| crystal | space group | system | theory | remark | result | measured |
|---|---|---|---|---|---|---|
| quartz-type germanium dioxide | - | - | mBJ | doubtful | hole mass (harmonic mean over directions) 9.033 m_e | - |
| ScInGa2O6 | R3, No. 146 | +1% biaxial strain in the (0001) plane | PBE | - | strain normal to the (0001) plane -0.810 % | - |
| Ni2GeSi | P21/m, No. 11 | - | r²SCAN | - | density of states within about 0.2 eV of the Fermi level 0.274 states/eV per atom | - |
| In3NP2 | Pm | -2.4% biaxial strain in the (001) plane, other dimensions held | PET-OMat-S (machine-learned potential) | - | energy relative to the unstrained cell 14.40 meV/atom; mean in-plane stress, positive in tension -4.485 GPa | - |
| La2AuCuSe4 | Pma2, No. 28 | -1.2% biaxial strain in the (001) plane | vdW-DF-C09 | - | computed smallest direct gap 1.056 eV | - |
| GaAl3O6 | R3, No. 146 | +4.5% shear strain between [1-100] and [11-20] | r²SCAN | doubtful: it includes the strain energy of another functional's geometry | energy relative to the unstrained cell 7.868 meV/atom | - |
| Sc2Ge2Se5 | - | nanosheet, +1% biaxial strain in its plane | LDA | doubtful | hole mass (harmonic mean over directions) 0.403 m_e | - |
| LuTe3 (lutetium tritelluride) | - | nanosheet | HSE06 | doubtful: this k-mesh is coarse for a metal | work function 5.5 eV | - |
| Pb3ZrHf2O9 | Amm2, No. 38 | - | SevenNet-l3i5 (machine-learned potential) | - | formation energy -2.5 eV per atom | - |
| HfCo5NiGe6 | Cmm2, No. 35 | at 10 GPa | vdW-DF-cx | - | magnetic moment 0.0 μB per atom | - |
| Ta2O5 | Cmmm | +0.75% uniaxial strain along [010] | PBEsol | - | computed band gap 2.1 eV | unstrained Ta2O5 (phase not stated): band gap = 4.2 eV (300 K) |
| Sb2Se2Te | R3m, No. 160 | +2% biaxial strain in the (0001) plane, other dimensions held | HSE06@PBE | - | computed smallest direct gap 0.283 eV | - |
| Cs2PbClF6 | Fm-3m, No. 225 | - | PET-MAD-S 1.6 (machine-learned potential) | - | formation energy -2.2 eV per atom | - |
| vacancy-ordered double perovskite cesium platinum iodide | - | - | WC | doubtful: the gap is so narrow that the bands may be crossed or inverted | computed smallest direct gap 0.112 eV | optical gap = 1.3 eV (powder, UV-vis-NIR with integrating sphere) |
| GeSiO4 | Cmmm, No. 65 | -2.4% uniaxial strain along [100] | rigid-ion Morse (force field) | - | energy relative to the unstrained cell 5.930 meV/atom; uniaxial stress, positive in tension -9.153 GPa | - |
| RuPdNi2Si8 | P4/mmm, No. 123 | - | PBE | - | computed band gap 0.0 eV | - |
| V2S3Se | P3m1, No. 156 | - | PBE+D3(BJ) | - | largest spin moment on one atom 0.326 μB | - |
| Co2Pd | P-3m1, No. 164 | -0.75% biaxial strain in the (0001) plane | PBE | - | density of states within about 0.2 eV of the Fermi level 0.768 states/eV per atom; mean Fermi velocity 4.165 10⁵ m/s; spin polarisation near the Fermi level -57.30 %; largest spin moment on one atom 1.754 μB | - |
| PbTaAsO6 | P312, No. 149 | - | PBE | - | formation energy -1.9 eV per atom | - |
| NaBiSTe | Pmm2, No. 25 | - | PET-OMAD-S (machine-learned potential) | - | volume 27 Å³ per atom | - |
| BaSrTi2O6 (BST50) | Fm-3m, No. 225 | +1.12% shear strain between [001] and [110] | optB88-vdW | - | hole mass (harmonic mean over directions) 1.149 m_e; energy relative to the unstrained cell 0.608 meV/atom; shear stress 1.375 GPa | - |
| Hf2Nb3 | Fmmm, No. 69 | +1.5% biaxial strain in the (100) plane | PBEsol | - | volume 19 Å³ per atom | - |
| InGaTe2 | - | sheet | PBEsol | doubtful | electron affinity 4.0 eV | - |
| VWC2 | P-6m2 | - | PBEsol | - | formation energy -0.2 eV per atom | - |